Computed values

## EuSrO2 (space group P2/m), +3.6% uniaxial strain along [001]
r2SCAN meta-GGA results
net magnetization: 1.75 μB/atom

## MnSnNBi (space group P3m1)
DFT (PBEsol) results
remark: not the ground state
net magnetization: 0.97 μB/atom

## TiVO4 (space group P21/c)
PBE+U results
net magnetization: 0.17 μB/atom

## CoCu (space group P3m1, No. 156)
DFT (PBEsol) results
net magnetization: 0.80 μB/atom

## FePd (space group R-3m), -2% biaxial strain in the (0001) plane
DFT (PBEsol) results
net magnetization: 1.57 μB/atom
experimental value: unstrained Fe0.5Pd0.5 (alloy, Fm-3m): saturation moment per atom = 1.604 μB

## Li$_2$CoOF$_3$ (space group C2/m, No. 12)
PBE+U results
net magnetization: 0.00 μB/atom

## B2 iron rhodium (space group Pm-3m, No. 221)
DFT (PBE) results
net magnetization: 2.15 μB/atom
experimental value: saturation moment per atom = 1.85 μB (CsCl-type, polycrystal, 52.0 at.% Rh; high-temperature ferromagnetic phase, extrapolated to 0 K, magnetization)

## Co3Ag (space group Pmmm), -1.5% biaxial strain in the (001) plane
r2SCAN meta-GGA results
net magnetization: 1.37 μB/atom

## PdNi (space group R-3m), +0.75% biaxial strain in the (0001) plane
DFT (PBEsol) results
net magnetization: 0.50 μB/atom

## MnNi$_2$Zn (space group Pmmm, No. 47), +4.5% [010]/[100] shear strain
PBE+rVV10L results
net magnetization: 1.08 μB/atom

## CrPtS$_4$ (space group P2/m, No. 10)
HSE06 hybrid DFT results
net magnetization: 0.45 μB/atom

## CuZnO2 (space group P-6m2)
revPBE results
remark: doubtful
net magnetization: 0.00 μB/atom

## Co$_3$Pt$_2$Ni$_3$ (space group P-4m2, No. 115)
DFT-LDA results
net magnetization: 0.93 μB/atom

## NbFe$_6$Ge$_6$ (space group P6/mmm, No. 191), +1.5% [1-100]/[0001] shear strain
DFT (PBE) results
net magnetization: 0.91 μB/atom

## Mn$_2$FePd$_3$ (space group Cmmm, No. 65), +1.8% [100]/[001] shear strain
DFT (PBEsol) results
net magnetization: 1.94 μB/atom

## Ca2LaRuO6 (space group R-3), on the lattice of Sr2LaRuO6
DFT (PBE) results
net magnetization: 0.30 μB/atom